First-principles data

## Cs4BeP2 in R-3m
r2SCAN+rVV10 results
formation enthalpy: -0.53 eV atom⁻¹

## WOSBr in No. 5
r2SCAN+rVV10, at 0 K, by one route results
spontaneous electric polarisation (P_s): 23.6 μC cm⁻²

## HoRu2P2 in No. 139
PBEsol, Reuss's bound at 300 K results
PBEsol Reuss bulk modulus K_R at 300 K: 179 GPa

## beta-Ga2Se3 in No. 9
r2SCAN+rVV10 results
conduction-band density of states effective mass: 0.18 m_0
minimum directional electron effective mass: 0.16 m_0
electron effective mass in the heaviest direction: 0.21 m_0
energy separation to the next conduction band at the CBM: 0.51 eV
DOS effective mass m_d* for holes: 1.22 m_0
lowest hole effective mass in any crystal direction: 0.27 m_0

## BaNdO(BO3) in Pm
HSE06 results
remark: 4f levels left out
calculated smallest direct band-gap energy E_g,dir: 4.83 eV

## Ca2Pb7F18 in P42/mnm
HSE06 results
calculated band-gap energy: 5.94 eV

## Mg2RhSi in No. 216
r2SCAN, for the best-conducting or the mean polarisation results
remark: above a zero of ε1 at 1.56 eV that is too damped to count
lowest plasmon energy (best-conducting or mean polarization): 16.65 eV

## Sr3Mg2Cu2P4 in No. 164
PBE results
CBM effective mass: 0.69 m_0

## AgAuBr4 in Ibam
r2SCAN+rVV10 results
magnetization M: 0.00 μB/atom

## NaSrP in No. 189
G0W0 with the Wannier-Mott model (from r2SCAN) results
remark: with the binding by the Wannier-Mott model
calculated E_g^opt (G0W0+BSE): 2.49 eV

## rock-salt YN in No. 225
r2SCAN+rVV10 results
volume: 14.6 Å^3/atom
expt.: volume = 14.50 Å³/atom (diffraction)

## NaBaPtH5 in No. 44
r2SCAN results
volume: 14.8 Å^3/atom

## Cr2S3 in No. 12
r2SCAN results
ρ: 3.77 g/cc
crystal binding energy relative to isolated atoms: 4.17 eV atom⁻¹
expt.: Cr2S3 (phase not stated): cohesive energy = 4.05 eV per atom (heats of formation); Cr2S3 (trigonal): density = 3.6 g/cm³ (powder, pyknometric)

## BaTaNbO6 in No. 10
r2SCAN results
magnetization M: 0.00 μB/atom

## K4ZnP2 in No. 166
r2SCAN+rVV10 results
worst-direction phonon thermal conductivity k_ph at 300 K (Boltzmann transport, r2SCAN): 1.42 W/(m K)
relative coherence contribution to the lattice thermal conductivity at 300 K (dispersion-corrected r2SCAN): 9 %
average frequency-normalised phonon broadening at 300 K from r2SCAN including dispersion interactions: 4.3 %
r2SCAN Boltzmann-transport lattice thermal conductivity anisotropy (highest/lowest direction) at 300 K: 1.19
r2SCAN BTE mean free path Λ_50 at 50% thermal conductivity accumulation at 300 K: 16.3 nm
direction-averaged phonon thermal conductivity of the isotopically pure crystal at 300 K from the Boltzmann transport equation with r2SCAN: 1.61 W/(m K)

## BaAu in Pm-3m
r2SCAN, from the optical spectrum results
ω_p,intra: 5.41 eV